Computed values

DFT-PBEsol gives beta-sodium azide a calculated band gap of 3.98 eV.
PBE+D3(BJ) predicts that fluorite-type strontium chloride (-1% equibiaxial strain in (110)) has a calculated band gap of 5.21 eV. As measured, unstrained SrCl2 (Fm-3m) has a band gap of 7.5 eV.
DFT-PBEsol gives ZrRuSi (No. 216) a calculated band gap of 0.00 eV. Experimentally, ZrRuSi (Fe2P type, P-62m) has a band gap of 0 eV (a metal, no gap).
DFT-PBE predicts that MgZnTe2 (R3m) has a calculated band gap of 1.28 eV.
HSE06+D3(BJ) gives cristobalite-type boron arsenate (No. 82) (5 GPa) a calculated band gap of 6.51 eV.
DFT-PBEsol predicts that galena (lead sulfide) (No. 225) (under biaxial strain of +3% in the (001) plane, other dimensions fixed) has a calculated band gap of 0.39 eV. When unstrained PbS (Fm-3m) is measured, the band gap is 0.39 eV (300 K).
DFT-r2SCAN predicts that rocksalt tantalum carbide (15 GPa) has a calculated band gap of 0.00 eV.
revTPSS predicts that Sc2InN3 (No. 164) has a calculated band gap of 1.04 eV.
PBE0@PBE predicts that cubic diamond (carbon) (under biaxial strain of +1.6% in the (001) plane, other dimensions fixed) has a calculated band gap of 5.41 eV. When unstrained C (diamond, Fd-3m) is measured, the band gap is 5.47 eV.
WC predicts that MgZnO2 (P4/mmm) has a calculated band gap of 1.55 eV. As measured, Mg0.5Zn0.5O (alloy) has a band gap of 4.5 eV (film, metastable solid solution).
HSE06@PBE predicts that InAlP2 (P-4m2) (on the lattice of GaAlP2) has a calculated band gap of 2.05 eV. As measured, Al0.5In0.5P (alloy, F-43m) has a smallest direct gap of 2.61 eV (film, 6e+17 carriers per cm³, p-type cladding layer in laser structure, photoreflectance).
GW (G0W0 from PBE) predicts that BSb (F-43m) has a calculated band gap of 1.13 eV.